Calculated properties

compound, symmetry, case, theory, remark, result, observed
V4FeGe3, "I4/mcm, No. 140", -, r²SCAN, -, electronic DOS in a window of about ±0.4 eV centered on the Fermi energy 0.704 states/eV per atom; spin polarization P close to the Fermi level -3.26 %; maximum local spin moment 2.739 Bohr magnetons, -
FeAlF6, "R-3, No. 148", "neutral Al vacancy (V_{Al}), simulation box of 32 atoms", vdW-DF-C09, -, total spin moment ms of the cell 17 Bohr magnetons; maximum local spin moment 4.158 Bohr magnetons, -
LaAg2O4, "C2/c, No. 15", "neutral Ag antisite on the La site (Ag_{La}), simulation box of 28 atoms", r2SCAN-L, -, electronic DOS in a window of about ±0.4 eV centered on the Fermi energy 0.391 states/eV per atom, -
Sr3Sc2Cu2O5Se2, "I4/mmm, No. 139", -, HSE, -, calculated widest DOS gap near the Fermi level EF 2.786 eV; calculated ε(lowest unoccupied) − ε(highest occupied) 2.786 eV, band gap = 2.9 eV
ordered Ba0.5Ca0.5AgZn(11-20) slab, "P-3m1, No. 164", slab thickness = 4.7 Å, r²SCAN, -, mean nearest-neighbour (NN) spacing 2.820 Å; slab thickness d between the centres of the outermost atoms 2.588 Å; smallest interatomic separation 2.597 Å, -
TiMoNi4Si9, "Cm, No. 8", "neutral Ni vacancy (V_{Ni}) (site 4 of 4), simulation box of 45 atoms", GGA-PBEsol, -, electronic DOS in a window of about ±0.4 eV centered on the Fermi energy 0.427 states/eV per atom, -
AgInZrTe3, P21/m, "(010) surface, 4.1 Å film", mBEEF, -, EA 4.43 eV, -
ScPt2Zn(10-10) slab, "P63/mmc, No. 194", slab thickness = 11.1 Å, r²SCAN, -, mean nearest-neighbour (NN) spacing 2.587 Å; slab thickness d between the centres of the outermost atoms 9.675 Å; smallest interatomic separation 2.500 Å, -
Mg2B, P-3m1, "(11-20) surface, 9.4 Å film", rVV10, -, WF 3.92 eV, -
Au4CuGa2(010) slab, "Pbam, No. 55", slab thickness = 12.0 Å, HSE, -, electronic DOS in a window of about ±0.2 eV centered on the Fermi energy 0.314 states/eV per atom, -
Y9Al3S2O, "P-3m1, No. 164", -, vdW-DF2, -, average volume per atom 26.3 Å^3/atom, -
HfZr2MoC4(010) slab, "C2/m, No. 12", slab thickness = 8.1 Å, HSE12, -, WF 3.27 eV, -
AuGaS2(010) slab, "Cc, No. 9", slab thickness = 12.6 Å, HISS, -, EA 3.78 eV, -
Sc2CF2, "P-3m1, No. 164", "nanosheet, 2 monolayers", vdW-DF3-opt1, -, E_vac − E_VBM 5.11 eV, -
ordered InP0.75As0.125Sb0.125, "Pm, No. 6", "neutral Sb antisite on the In site (Sb_{In}) (site 3 of 8), 32-atom cell, μi = μi(pure element)", BLYP+D3, doubtful: it includes the strain energy of another functional's geometry, ΔEf 1.62 eV, -
YTi2Fe9, "R-3m, No. 166", "neutral Fe vacancy (V_{Fe}) (6-fold site), 36-atom cell, μi = μi(pure element)", PET-OMat-S (machine-learned potential), doubtful: a label or description may not fit the structure that was computed, ΔEf 2.01 eV, -
LiCrSe2, -, "(11-20) film, about 7 Å thick ({110} on the underlying cubic axes), with Cu for the outermost Li", WC, -, WF 4.94 eV, -
La3BiSe2, "P-3m1, No. 164", "Te replacing Se (Te_{Se}), substituted fraction x = 1/8", r²SCAN, -, lattice parameter along the a axis 4.489 Å; lattice parameter c 10.88 Å; average distance from the impurity site to the 6 nearest atoms 3.230 Å; change in cell volume per atom 1.649 %, -
BaCuO6I, "P312, No. 149", "S replacing O (S_{O}), x_S = 16.7%", r²SCAN, -, total spin moment ms of the cell 2 Bohr magnetons; maximum local spin moment 0.905 Bohr magnetons, -
RuPd3Si3Ge, Pm, -, revTPSS, -, calculated band gap 0.00 eV, -
Ru3Co2Cu, Amm2, "(010) surface, 7.9 Å film", GGA-PBEsol, -, WF 4.53 eV, -
Cu2ZrS3(001) slab, "C2/m, No. 12", slab thickness = 12.8 Å, r²SCAN, -, calculated minimum direct band gap 0.618 eV, -
TiPdIn, -, "(10-10) thin film, thickness of about 8 Å, with substitution of the outermost In by Ga", r²SCAN, -, electronic DOS in a window of about ±0.2 eV centered on the Fermi energy 0.810 states/eV per atom, -
orthorhombic Cd2SnO4(010) slab, -, slab thickness = 9.9 Å, HISS, -, EA 4.22 eV, -
ordered Cd0.2Zn0.8Se0.6Te0.4(010) slab, "Imm2, No. 44", slab thickness = 8.4 Å, vdW-DF-C09, doubtful: it includes the strain energy of another functional's geometry, E_surf 0.49 J m⁻², -
Sc6Sn2Si(10-10) slab, "P-62m, No. 189", slab thickness = 6.6 Å, GGA-PBEsol, -, WF 3.73 eV, -
Cs3K3Te2SSe3, "R3, No. 146", -, GGA-PBEsol, -, average volume per atom 40.3 Å^3/atom, -
A-type Y2O3, -, "Ba replacing Y (Ba_{Y}), substituted fraction x = 1/18", r2SCAN+D3(BJ), -, calculated widest DOS gap near the Fermi level EF 4.638 eV; calculated ε(lowest unoccupied) − ε(highest occupied) 0.000 eV, undoped Y2O3 (Ia-3): band gap = 5.6 eV (approximate value)
NaLiNiO2, P3m1, -, r²SCAN, -, average volume per atom 10.4 Å^3/atom, -
ordered Al1.5Ga0.5TiO5, "Cm, No. 8", -, MACE-MPA-0 (machine-learned potential), -, formation energy -2.98 eV/atom, -
EuI2(010) slab, "Pbca, No. 61", slab thickness = 14.8 Å, HSE, -, net magnetic moment μ 2.33 μB per atom, -
CoCrP2, "P21/m, No. 11", -, HSE03, -, calculated band gap 0.00 eV, -